Simulation summary

crystal  symmetry  functional  calculated bandgap [eV]  expt.
Na3LiCuTeO6  C2, #5  HSE06  3.8  -
CeAuSb2 (cerium gold antimonide)  P4/nmm, #129  r²SCAN+rVV10  0.0  band gap 0 eV (a metal, no gap)
Cu2SiS3  Fdd2, #43  HSE06  2.1  Cu2SiS3 (Cc): band gap 2.56 eV (powder)
Na3Cr2SbS6  C2/m, #12  HSE06  1.3  -
Cs4Sr3Br10 (cesium strontium bromide)  I4/mmm, #139  r²SCAN+rVV10  4.8  -
Yb-Ir-In compound YbIrIn5  P4/mmm, #123  r²SCAN  0.0  -
Rb2Ga2O(OH)6  Aea2, #41  HSE06  5.7  -
TlCuTeS3  Cmcm, #63  HSE06  0.0  -
BaTi12S16 (barium titanium sulfide)  Cm, #8  HSE06  0.0  -
Sr3MgPdO6 (strontium magnesium palladium oxide)  R-3c, #167  GW (G0W0@r²SCAN)  4.4  -
K3GeSe3  C2/m, #12  r²SCAN+rVV10  2.3  -
Mn2Te3 (manganese telluride)  P63/mcm, #193  HSE06  0.0  -
Sr-Au-Al compound SrAu5Al  I-4m2, #119  HSE06  0.0  -
Ag3InHfTe4 (silver indium hafnium telluride)  P-43m, #215  HSE06  2.1  -
Co3In2O8 (cobalt indium oxide)  C2/m, #12  HSE06  0.7  -
Bi2SnS4  C2/m  r²SCAN+rVV10  0.8  Bi2SnS4 (hexagonal): band gap 0.54 eV
NaLaIn2Cl6 (sodium lanthanum indium chloride)  R3, #146  HSE06  4.4  -
Ir-In-Ga compound Ir5InGa4  P4/mmm, #123  r²SCAN  0.0  -
Li2Tl2Se3S  C2  HSE06  1.7  -
C14H8N2O4  Pc  HSE06  3.0  -
MgCdMnTe3 (magnesium cadmium manganese telluride)  P3m1, #156  HSE06  2.5  -
SrWN3 (strontium tungsten nitride)  C2/m, #12  r²SCAN  1.6  -
GaAlTe3 (gallium aluminum telluride)  Cc, #9  HSE06  1.4  -
Sr-Cu-Al compound Sr2Cu6Al3  R-3c, #167  r²SCAN  0.0  -